Q: What does PET-OMAD-S (machine-learned potential) give for Cd2Hg2Te3S [P1] (-3% uniaxial strain along [001])?
A: The energy relative to the unstrained cell is 1.694 meV/atom and the uniaxial stress, positive in tension is -0.558 GPa.

Task: estimate the WC result for TaCo3 [#139].
Answer: density of states within about 0.2 eV of the Fermi level 1.230 states/eV per atom

Task: estimate the GAM result for K2AgCl [#63] (under +2.25% shear between [001] and [100]).
Answer: theoretical band gap 0.00 eV

Task: estimate the r²SCAN+rVV10 result for Mo2Ru [#164].
Answer: density of states within about 0.2 eV of the Fermi level 1.125 states/eV per atom

Task: estimate the LMBJ result for MgGa2O4 [Pnma].
Answer: theoretical smallest direct gap 5.387 eV

Task: estimate the MACE-MPA-0 (machine-learned potential) result for ordered Ga0.5Al0.5Bi [#8].
Answer: volume 32.8 Å³ per atom

Task: estimate the MS2 result for half-Heusler TiPtGe [#216] ((110) plane strained biaxially by +2.4%).
Answer: volume 17.8 Å³ per atom

Task: estimate the optPBE-vdW result for Ba2WGaO6 [Fm-3m].
Answer: bulk modulus 156 GPa

Task: estimate the GGA-PBEsol result for Zr8V [#139].
Answer: volume 20.9 Å³ per atom

Task: estimate the PET-MAD-S 1.6+D3(BJ) (machine-learned potential) result for MgCdHgTe3 [C2221].
Answer: formation energy -0.60 eV per atom

Q: What does vdW-DF2 give for In2CoAu3Sn3 [P3m1] (remark: not the ground state; doubtful: it includes the strain energy of another functional's geometry)?
A: The formation energy is 0.15 eV per atom.

Q: What does GGA-PBEsol give for La2Hf2O7 [#4] (remark: doubtful: two programs disagree under PBEsol)?
A: The hole mass (harmonic mean over directions) is 3.319 m_e.

Q: What does HSE give for Zr2CrTi2Mn [Cmcm] (remark: doubtful: it relaxed to a cell whose proportions differ from the given one's by over 8%)?
A: The volume is 16.8 Å³ per atom.

Task: estimate the mTASK result for MgMnBr6 [#149].
Answer: net magnetic moment 0.37 μB per atom

Task: estimate the PET-OMat-S (machine-learned potential) result for Hf3NbN [#221].
Answer: volume 17.6 Å³ per atom

Task: estimate the PET-OMAD-S (machine-learned potential) result for Sc2Y2GaSb5 [R-3m].
Answer: volume 26.1 Å³ per atom

Q: What does GGA-PBEsol give for Sc5Hf3As8 [#166]?
A: The lowest optical phonon at the zone centre (negative if imaginary) is 79.12 cm⁻¹.

Task: estimate the DD-RSH-CAM result for RbMgCuTe2 [#119].
Answer: theoretical band gap 3.29 eV

Task: estimate the SOGGA result for Ti5C3P2 [#166].
Answer: volume 11.7 Å³ per atom

Q: What does LDA give for MoReS4 [#187]?
A: The net magnetic moment is 0.00 μB per atom.

Task: estimate the HSE result for rock-salt YSe.
Answer: volume 23.5 Å³ per atom
Experiment gives it a volume of 23.76 Å³/atom (diffraction).

Task: estimate the r²SCAN+D3(BJ) result for C10H11NTe [P-1] (at 4 GPa) (remark: doubtful).
Answer: hole mass (harmonic mean over directions) 1.658 m_e

Q: What does rVV10 give for CrPd8 [#139] (without spin polarization)?
A: The density of states within about 0.4 eV of the Fermi level is 1.558 states/eV per atom.

Task: estimate the r²SCAN result for ZrB12 [Fm-3m] (-1.2% biaxial strain in the (111) plane).
Answer: lattice constant a 7.339 Å, density 3.714 g/cm³, mean distance to the nearest neighbour 1.749 Å, shortest distance from Zr to its first shell of neighbours 2.715 Å, longest distance from Zr to its first shell of neighbours 2.736 Å and strain normal to the (111) plane 0.229 %
As measured, unstrained ZrB12 (Fm-3m) has a = 7.408 Å and a density of 3.609 g/cm³ (X-ray density).

Task: estimate the GGA-PBEsol result for Co7AgCuSn3 [#44].
Answer: density of states within about 0.4 eV of the Fermi level 1.134 states/eV per atom, spin polarisation near the Fermi level -59.89 % and largest spin moment on one atom 1.621 μB

Task: estimate the r²SCAN result for CsMoSeO6 [#149] (with the lattice vectors of CsMoTeO6).
Answer: density of states within about 0.2 eV of the Fermi level 0.168 states/eV per atom

Task: estimate the HSEsol result for C14H10 [P21] (at 6 GPa).
Answer: theoretical band gap 3.03 eV

Q: What does r²SCAN give for Y3Ru2In [#123] (uniaxially strained by +2% along [100], zero transverse strain)?
A: The density of states within about 0.2 eV of the Fermi level is 0.511 states/eV per atom, the energy relative to the unstrained cell is 4.238 meV/atom and the uniaxial stress, positive in tension is 3.067 GPa.

Q: What does HSE give for Pb4Ga4GeS12 [#114] (under biaxial strain of +3.6% in the (001) plane, other dimensions fixed)?
A: The mean distance to the nearest neighbour is 2.377 Å, the shortest distance from Pb to its first shell of neighbours is 2.780 Å and the longest distance from Pb to its first shell of neighbours is 3.897 Å.

Q: What does r²SCAN+rVV10 give for ordered Ni2Si0.5Ge0.5 [#31]?
A: The density of states within about 0.4 eV of the Fermi level is 0.408 states/eV per atom.

Q: What does PET-OMat-S (machine-learned potential) give for Ni2CuGa [P4/mmm] (remark: without LO-TO splitting)?
A: The highest zone-center phonon frequency is 267 cm⁻¹.

Q: What does HSE12s give for TiZnAl [P63/mmc]?
A: The theoretical band gap is 0.00 eV.